First-principles data

Calculations on Cu2InGaO4 (P-3m1) (+1% uniaxial strain along [0001]) with DFT (PBEsol) yield a calculated Eg of 0.40 eV.
With DFT (PBE), we obtain for ZrTaC₂ (P4/mmm, tetragonal) a calculated Eg of 0.00 eV.
With DFT (PBEsol), we obtain for Ga3Al2N5 (R3m) a calculated Eg of 2.31 eV. In the lab, Al0.4Ga0.6N (alloy, wurtzite, P63mc) shows a band gap of 4.22 eV (film, 295 K, optical transmission).
With DFT (PBEsol), we obtain for La₂BAlO₆ (P4/mmm, tetragonal) a calculated Eg of 2.90 eV.
With PBEsol+SOC, we obtain for Sn2GeSi (Pmm2) a calculated Eg of 0.00 eV.
Calculations on orthorhombic TiNiSi (Pnma) (+1.5% biaxial strain in the (001) plane) with AM05 yield a calculated Eg of 0.00 eV.
Calculations on wurtzite beryllium selenide (biaxial ε∥ = +3%, (0001) plane) with HSE06@PBE yield a calculated Eg of 4.09 eV. Experiment gives unstrained BeSe (adamantine, F-43m) a band gap of 4.3 eV (300 K).
With HSE06@PBE, we obtain for SnSe (Cmcm) (-1% uniaxial strain along [100]) a calculated Eg of 0.70 eV. Measurements on unstrained SnSe (orthorhombic, Pnma) find a band gap of 0.9 eV.
Calculations on Ta₄Ti₂C₃N₃ (P-62m, hexagonal) with WC yield a calculated Eg of 0.00 eV.
With r2SCAN meta-GGA, we obtain for SnO2 (P3221) a calculated Eg of 2.31 eV. Experimentally, SnO2 (P42/mnm) has a band gap of 3.6 eV (n-type).
Calculations on ZrTi3N4 (R-3m) (+1.6% biaxial strain in the (0001) plane) with DFT (PBE) yield a calculated Eg of 0.00 eV.
With r2SCAN0, we obtain for rutile (titanium dioxide) (biaxial ε∥ = +2.4%, (100) plane) a calculated Eg of 4.36 eV. Measurements on unstrained TiO2 (rutile, P42/mnm) find a band gap of 3.02 eV (indirect).
Calculations on α-calcium fluoride with DFT (PBE) yield a calculated Eg of 7.19 eV. Measurements on it find a band gap of 12.0 eV.
With r2SCAN meta-GGA, we obtain for Sc₂O₂Se (I4/mmm, tetragonal) a calculated Eg of 1.58 eV.
With r2SCAN meta-GGA, we obtain for CrTiN₂ (P4/mmm, tetragonal) a calculated Eg of 0.00 eV.
With DFT-LDA, we obtain for PbSi₂ (I4/mmm, tetragonal) a calculated Eg of 0.00 eV.
With optB86b-vdW, we obtain for V3PdHg8 (P4/mmm) a calculated Eg of 0.00 eV.
With HSE03, we obtain for a nanosheet of ZrPtS₃Se a calculated Eg of 1.47 eV.
With HSE06@PBE, we obtain for silver plumbite (C2/c, monoclinic) (-1% strain applied along the [100] axis) a calculated Eg of 2.42 eV.
Calculations on Pb₂HfSnO₆ (P4/mmm, tetragonal) with HSE06@PBE yield a calculated Eg of 3.62 eV.
With r2SCAN+rVV10, we obtain for Fe2CoPtB2 (Pma2) a calculated Eg of 0.00 eV.
Calculations on Zn₂InGa₃O₈ (R-3m, rhombohedral) with r2SCAN meta-GGA yield a calculated Eg of 2.64 eV.
With DFT (PBE), we obtain for Sc₂GaAlN₄ (C2/m, monoclinic) a calculated Eg of 1.14 eV.
With HSE06 hybrid DFT, we obtain for Pb₄CdSe₃Te₂ (Cm, monoclinic) a calculated Eg of 1.05 eV.